| crystal | symmetry | system | functional | remark | result | experiment |
|---|---|---|---|---|---|---|
| S4SnV | No. 10 | - | PBE+D3(BJ) | not the ground state | smallest first-neighbour distance of vanadium 2.375 angstrom; longest V bond length in the first coordination shell 2.393 angstrom | - |
| HfNb2O8W | No. 35 | - | PET-OMat-S (machine-learned potential) | - | isotropic shear modulus μ (Hill approximation) 74.28 GPa; polycrystalline Young's modulus (Hill) 198.7 GPa | - |
| NbNi4Sn | No. 216 | - | WC | doubtful: the smearing may have much effect on the result | magnetic moment 0.0 μB/atom | - |
| Li2NbO6Sb | No. 148 | lattice fixed to that of Li2NbBiO6 | WC | - | computed smallest direct gap 2.612 eV | - |
| Ge2LaPd2 | No. 139 | -4.5% [001] uniaxial strain | optB88-vdW | - | computed band gap 0.0 eV | unstrained Ge2LaPd2 (I4/mmm): band gap = 0 eV (a metal, no gap) |
| Mo | Im-3m | - | GGA-PBE | - | cell volume per atom 16 Å³/atom | volume = 15.57 Å³/atom (diffraction) |
| ordered Sn0.5Ge0.5O2 | No. 216 | - | GGA-PBE | - | density 2.787 g cm⁻³; average nearest-neighbor distance ⟨d_NN⟩ 1.779 angstrom; lattice constant a 8.474 angstrom; average Sn-site bond length (4 nearest neighbors) 1.918 angstrom | - |
| h-MgO | No. 194 | - | PET-MAD-S 1.6 (machine-learned potential) | - | cell volume per atom 11 Å³/atom | MgO (Fm-3m): volume = 9.34 Å³/atom (300 K, diffraction) |
| C2NbSi2Ti3 | No. 25 | (010) in-plane biaxial strain of +1%, no out-of-plane cell relaxation | r2SCAN+rVV10 | - | DOS within ~0.2 eV of E_F 0.614 states/eV per atom | - |
| defect chalcopyrite CdGa2Se4 | - | (110) biaxial strain, ε = +1.5% | r²SCAN | - | m_e* 0.17 m₀ | unstrained CdGa2Se4 (I-4): electron mass = 0.14 m_e (single crystal, 13 K, analysis of measured exciton spectra) |
| Zr2CN | R-3m | on the lattice of Ti2CN | LDA | - | average nearest-neighbor distance ⟨d_NN⟩ 2.109 angstrom; average Zr-site bond length (6 nearest neighbors) 2.110 angstrom | - |
| gamma-MgH2 | Pbcn | +2% biaxial strain in the (001) plane, other dimensions held | GGA-PBEsol | - | hole effective mass (harmonic mean over directions) 0.990 m₀ | - |
| CuPt-ordered Ga2PAs | R3m | - | GFN1-xTB (tight binding) | without LO-TO splitting | highest Γ-point phonon frequency 304 cm^-1 | - |
| ordered In0.5Ga0.5Se | No. 187 | - | PBE+D3 | - | computed smallest direct gap 0.276 eV | - |
| Cr2HfW2Zr | No. 44 | - | SevenNet-0 (machine-learned potential) | - | bulk modulus K 198 GPa | - |
| Ga2InN4Y | No. 82 | - | PET-OMat-S+D3(BJ) (machine-learned potential) | - | isotropic shear modulus μ (Hill approximation) 50.53 GPa; polycrystalline Young's modulus (Hill) 135.3 GPa; elastic constant C11 197.4 GPa; elastic constant C12 119.1 GPa; elastic constant C13 121.2 GPa; elastic constant C33 157.0 GPa | - |
| ClCsI2Sn | No. 47 | (001) biaxial strain, ε = +1% | GGA-PBEsol | - | cell volume per atom 41 Å³/atom | - |
| InScSe2Te | - | 2D sheet | r2SCAN+D3(BJ) | doubtful | IP 5.3 eV | - |
| TaNbSe2S2I4 | - | sheet | HSE06@PBE | - | computed band gap 2.2 eV | - |
| Pb4Se5Sn | No. 119 | lattice fixed to that of ZnPb4Se5 | GGA-PBEsol | - | average nearest-neighbor distance ⟨d_NN⟩ 2.819 angstrom; average Sn-site bond length (4 nearest neighbors) 2.774 angstrom | - |
| HfNbO8Ti2 | No. 6 | - | GGA-PBE | doubtful | DOS within ~0.4 eV of E_F 0.334 states/eV per atom; spin polarization around the Fermi energy 38.31 % | - |
| O6Sn5 | No. 14 | +3.6% [001] uniaxial strain | rev-vdW-DF2 | - | longest O bond length in the first coordination shell 2.152 angstrom; mean lateral strain ε_lat -1.319 % | - |
| AgTi3Se6 | P-3m1 | - | LDA (VWN) | - | DOS within ~0.2 eV of E_F 0.466 states/eV per atom | - |
| Sr2SnGeF8 | P4mm | - | r2SCAN+rVV10 | - | formation energy from the elements -3.3 eV per atom | - |
| CrSSe | - | 2D sheet | GGA-PBE | doubtful | vacuum work function 5.6 eV | - |
| AlGaO4Zn | No. 74 | - | GGA-PBEsol | - | cell volume per atom 10 Å³/atom | - |
| NbO4V | No. 51 | -1.5% [010] uniaxial strain | LDA | - | DOS within ~0.4 eV of E_F 0.451 states/eV per atom; spin polarization around the Fermi energy 41.88 %; maximum local spin moment 1.404 Bohr magnetons | - |
| AlN6Sc5 | No. 12 | - | GGA-PBE | doubtful: it includes the strain energy of another functional's geometry | formation energy from the elements -1.8 eV per atom | - |
| ordered Sn0.5Ge0.5As | No. 122 | - | r²SCAN | doubtful: it relaxed to a cell whose proportions differ from the given one's by over 8% | DOS within ~0.2 eV of E_F 0.269 states/eV per atom | - |
| Hf3N6Nb2Ti | No. 164 | (0001) in-plane biaxial strain of +1.5%, no out-of-plane cell relaxation | PET-OMat-S (machine-learned potential) | - | energy difference ΔE with respect to the unstrained lattice 9.023 meV atom⁻¹; half-trace of the in-plane stress tensor (compression negative) 8.383 GPa | - |
| CaO6SrZr2 | No. 123 | - | GGA-PBE | - | lowest q = 0 optical phonon frequency ν_opt (minus sign if imaginary) -149.7 cm^-1 | - |
| ordered W0.25Mo0.75Te2 | No. 44 | +1.2% [010] uniaxial strain | rev-vdW-DF2 | - | cell volume per atom 26 Å³/atom | - |